DFT results

alpha-ZrSi (Pnma), (001) plane strained biaxially by -3% by r2SCAN => cell volume per atom 16.9 Å^3/atom [experiment: unstrained ZrSi (Pnma): volume 17.41 Å³/atom (diffraction)]
TaN (P63mc) by r2SCAN => cell volume per atom 12.9 Å^3/atom [experiment: TaN (P6/mmm): volume 11.31 Å³/atom (diffraction)]
tetragonal CuBa$_{2}$Tl$_{2}$O$_{6}$ (I4/mmm) by SevenNet-l3i5 (machine-learned potential) => cell volume per atom 16.6 Å^3/atom [experiment: CuBa2Tl2O6 (Cmce): volume 15.87 Å³/atom (diffraction)]
rhombohedral ZnHgSTe (R3m), +1% uniaxial deformation along [11-20] by PBE => cell volume per atom 28.1 Å^3/atom